Calculated properties

Task: estimate the PET-OMat-S (machine-learned potential) result for Mo3 Ta2 in No. 166.
Answer: incompressibility 230 GPa

Q: What does LDA give for hexagonal molybdenum monophosphide (+0.75% uniaxial strain along [1-100])?
A: The N(E) within ~0.2 eV of EF is 0.392 states/eV per atom, the average vF is 6.196 10⁵ m/s, the direction-averaged ωp is 5.542 eV, the direction-averaged ρλ is 10.93 10⁻¹⁶ Ω m², the E_strain is 0.759 meV per atom and the uniaxial stress (tension positive) is 2.288 GPa.

Task: estimate the PBEsol result for rock-salt strontium monoxide (remark: without LO-TO splitting).
Answer: highest phonon wavenumber at q = 0 (without LO–TO splitting) 206 cm^-1
Measurements on SrO (Fm-3m) find a highest zone-centre phonon of 224 cm⁻¹.

Q: What does PBEsol give for TaRu2Al in P4/mmm?
A: The density is 11.87 g/cm3, the nearest-neighbor distance averaged over all atoms is 2.651 Å, the a-axis lattice constant is 4.292 Å, the lattice parameter c is 3.113 Å and the ⟨d⟩ from the Ta site to its 8 NNs is 2.651 Å.

Q: What does GFN1-xTB (tight binding) give for altaite (lead monotelluride)?
A: The average volume per atom is 30.1 Å3/atom.
As measured, it has a volume of 33.61 Å³/atom (298 K, diffraction).

Task: estimate the HSE06 result for Cd1 Mg1 Se2 in No. 160.
Answer: computed minimum direct band gap 2.344 eV

Task: estimate the MS2 result for Na1 O2 Tl1 in No. 166 (at 3 GPa).
Answer: hole conductivity effective mass (directional harmonic mean) 1.074 m_e

Q: What does HSE06@PBE give for cristobalite-like boron orthophosphate (at 8 GPa)?
A: The computed electronic band gap is 9.88 eV.

Q: What does PBEsol give for Ta3Au in Pm-3n (on the lattice of Zr3Au)?
A: The N(E) within ~0.2 eV of EF is 1.556 states/eV per atom.

Task: estimate the WC result for Ca2N in R-3m (at 3 GPa).
Answer: N(E) within ~0.2 eV of EF 0.314 states/eV per atom and average vF 4.347 10⁵ m/s

Task: estimate the PBE result for rutile GeO2 in P42/mnm.
Answer: lowest Γ-point phonon frequency excluding acoustic modes (imaginary reported as negative) 147.1 cm^-1

Task: estimate the r²SCAN result for α-elemental magnesium (at 8 GPa).
Answer: basal-plane ρλ 11.01 10⁻¹⁶ Ω m² and bulk resistivity × MFP, c direction 9.888 10⁻¹⁶ Ω m²